Crystal; Symmetry; Case; Method; Remark; Result; measured
monoclinic CdMgH₂O₂F₂; Pm; -; SevenNet-0 (machine-learned potential); -; bulk modulus 74 GPa; -
monoclinic HgPdTl₂Cl₆; C2/m; -; r2SCAN meta-GGA; -; "lattice constant a 11.71 Å; lattice constant b 6.931 Å; lattice constant c 8.032 Å; density 5.315 g/cm³; mean distance to the nearest neighbour 2.489 Å; β of the conventional cell 117.2 °"; -
monoclinic AgBO₂; Cc; -; AFQMC; -; cohesive energy 5.211 eV/atom; -
trigonal LaCaNaF₆; P3; biaxial ε∥ = -3%, (0001) plane; vdW-DF3-opt1; -; "energy relative to the unstrained cell 9.973 meV/atom; mean in-plane stress, positive in tension -4.106 GPa"; -
orthorhombic AlHBr; Immm; -; GGA-PBEsol; doubtful; "mean electronic relative permittivity 8.505; long-wavelength refractive index (mean over directions) 2.916"; -
BaSr2Bi2; P-3m1; on the lattice of BaSr2Sb2; GLLB-SC; -; calculated smallest direct gap 1.354 eV; -
tetragonal Zn₄HgTe₅; I4̄m2; pressurized to 2 GPa; SevenNet-0 (machine-learned potential); -; volume 29.5 Å³/atom; -
Au3Ag2; C2/m; -2.4% biaxial strain in the (001) plane; HSE06 hybrid DFT; -; volume 17.3 Å³/atom; -
triclinic Ba₄As₉P₃; P1; -; GGA-PBEsol; -; "longitudinal speed of sound in a polycrystal 3.528 km/s; transverse speed of sound in a polycrystal 1.945 km/s; elastic Debye temperature 215.8 K"; -
rutile GeO2; P42/mnm; +1.6% uniaxial strain along [001]; GW (G₀W₀@r²SCAN); -; calculated band gap 3.98 eV; unstrained GeO2 (rutile, P42/mnm): band gap = 4.68 eV (10 K, optical absorption)
hexagonal Ru₃ZrSi₂; P6/mmm; -; r2SCAN meta-GGA; -; volume 15.2 Å³/atom; -
As4S5; P21/m; at 1 GPa; HSE06+D3(BJ); -; volume 22.5 Å³/atom; As4S5 (P21/m) at ambient pressure: volume = 25.16 Å³/atom (diffraction)
La6Zn3Cd; Amm2; -; r2SCAN meta-GGA; -; calculated band gap 0.00 eV; -
cubic RuScSr₂O₆; Fm3̄m; keeping the Ba₂ScRuO₆ lattice; HSEsol; without LO-TO splitting; top optical phonon 808 cm-1; -
trigonal AuAlBa₂; P3m1; keeping the Ba₂MgAu lattice; r2SCAN meta-GGA; -; phonon-limited resistivity at 300 K 172.3 μΩ cm; -
orthorhombic CoSr₂O₃; Immm; -; r2SCAN meta-GGA; -; "density of states within about 0.2 eV of the Fermi level 0.192 states/eV per atom; spin polarisation near the Fermi level -45.25 %; largest spin moment on one atom 1.402 μB"; -
SO2; P212121; at 8 GPa; DFT-LDA; -; lowest optical phonon at the zone centre (negative if imaginary) 107.7 cm⁻¹; -
orthorhombic Sc₂SiAl; Pmma; -; SevenNet-0 (machine-learned potential); doubtful: it relaxed to a cell whose proportions differ from the given one's by over 8%; lowest optical phonon at the zone centre (negative if imaginary) 15.69 cm⁻¹; -
AgAlS2; P3m1; +1.5% biaxial strain in the (11-20) plane; GGA-PBEsol; -; "lowest optical phonon at the zone centre (negative if imaginary) 34.55 cm⁻¹; mean electronic relative permittivity 8.046; long-wavelength refractive index (mean over directions) 2.837"; unstrained AgAlS2 (chalcopyrite, I-42d): refractive index = 2.3
trigonal TiBaAs₂O₈; P3̄; -; HSE06 hybrid DFT; -; calculated band gap 4.72 eV; -
cubic CaBa₂SeO₆; Fm3̄m; -; r2SCAN meta-GGA; -; energy of formation -2.42 eV/atom; -
orthorhombic Be₃Hg₂S₂Te₃; Imm2; -; BEEF-vdW; -; volume 24.4 Å³/atom; -
monoclinic SnPb₂MgS₄; C2/m; keeping the MgPb₂SnSe₄ lattice; GGA-PBEsol; -; "mean distance to the nearest neighbour 2.770 Å; mean distance from the S site to its 6 nearest neighbours 2.967 Å"; -
tetragonal Al₃PtBa; I4mm; -; r2SCAN meta-GGA; -; energy of formation -0.66 eV/atom; -